Computed values

## Ti3Al in Pm-3n, no. 223
LDA results
remark: doubtful
electronic density of states near the Fermi level (within about 0.2 eV): 1.292 states/eV per atom

## Cs2InCrI6 in Fm-3m, no. 225
PBEsol results
remark: not the ground state
largest local spin magnetic moment μ_spin: 3.076 μ_B

## Pb3Hg4STe6 in R3m, no. 160
r2SCAN results
formation energy: -0.2 eV/atom

## Ni3Al5 in C2/m, -3% biaxial strain in the (001) plane
PBEsol results
electronic density of states near the Fermi level (within about 0.2 eV): 0.347 states/eV per atom
strain energy: 11.75 meV atom⁻¹
mean biaxial stress (tension positive): -4.399 GPa

## Ba3CdO4 in Amm2, no. 38, at the lattice parameters of Ba3PbO4
HSE06 results
average nearest-neighbor distance ⟨d_NN⟩: 2.489 Å
average of the 2 shortest interatomic distances from the Cd site: 2.154 Å

## MgNi2Al in Fm-3m
vdW-DF-cx results
formation energy: -0.4 eV/atom

## Na5PO4Te in P4/nmm, no. 129
r2SCAN results
average electron effective mass: 0.38 m_e

## SrGeV2O8 in P-3, no. 147
HSE06 results
computed band gap: 4.8 eV

## CaPbTeO6 in P312, on the lattice of SrPbTeO6
DD-PBE0 results
computed smallest valence-to-conduction band gap at the same k-point: 3.971 eV

## Ga3Al2P4Sb in Imm2, no. 44
PET-OMAD-S (machine-learned potential) results
Debye temperature (elastic): 369.4 K

## C40 NbSi2 in P6222, no. 180, under biaxial strain of +3% in the (10-10) plane
PBEsol results
cell volume per atom: 15 Å3/atom
experiment: unstrained NbSi2 (P6222): volume = 14.60 Å³/atom (diffraction)

## Na3Mn2BiO6 in C2/m, no. 12, pressure: 10 GPa
HSE06 results
longest Na bond length in the first coordination shell: 2.492 Å
(V − V_0)/V_0: -8.910 %

## Zr2NbCo2 in Immm
r2SCAN results
cell volume per atom: 17 Å3/atom

## LaPdCuLi in R3m, no. 160, sheared by +3.6% between the [11-20] and [1-100] axes
PBEsol results
electronic density of states near the Fermi level (within about 0.2 eV): 0.498 states/eV per atom
average band velocity magnitude at E_F: 4.307 10⁵ m/s
strain energy: 2.164 meV atom⁻¹
shear stress τ: 0.975 GPa

## InSb4Se7 in P-3m1, no. 164, at the lattice parameters of InSb4Te7
vdW-DF2 results
electronic density of states near the Fermi level (within about 0.4 eV): 0.275 states/eV per atom

## SmSnO in P4/nmm, no. 129
MACE-MPA-0 (machine-learned potential) results
remark: without LO-TO splitting
highest-frequency Γ mode without LO–TO splitting: 447 cm⁻¹

## Pd3Au2Al in Cmmm, no. 65, under biaxial strain of -2% in the (001) plane
r2SCAN results
longest Pd bond length in the first coordination shell: 3.284 Å
out-of-plane strain normal to (001): 3.275 %

## cubic Laves phase PuPt2
HSE06 results
remark: doubtful: the average over energy may be far from the value at the Fermi level itself, and can even change the other way
electronic density of states near the Fermi level (within about 0.2 eV): 0.778 states/eV per atom

## Hf6RhGa2 in P-62m, no. 189
vdW-DF-C09 results
electronic density of states near the Fermi level (within about 0.2 eV): 1.027 states/eV per atom

## Ba3W2N6 in I4/mmm, no. 139
PET-MAD-S 1.6 (machine-learned potential) results
cell volume per atom: 17 Å3/atom

## Tl2NaSbO4 in I-4, no. 82
r2SCAN results
remark: doubtful: it relaxed to a cell whose proportions differ from the given one's by over 8%
cell volume per atom: 19 Å3/atom

## YZrPt2 in P4/mmm, no. 123
PET-OMAD-S (machine-learned potential) results
G_Hill: 34.60 GPa
E_VRH: 95.15 GPa
elastic tensor component C11: 169.4 GPa
elastic tensor component C12: 109.3 GPa
elastic tensor component C13: 102.1 GPa
elastic tensor component C33: 174.7 GPa

## BaVCoP2 in I-4m2, no. 119, pressure: 6 GPa
LAK results
net magnetic moment μ: 0.5 Bohr magnetons per atom

## HfPt2S2Se4 in P3m1, no. 156
HSE06+D3 results
cell volume per atom: 22 Å3/atom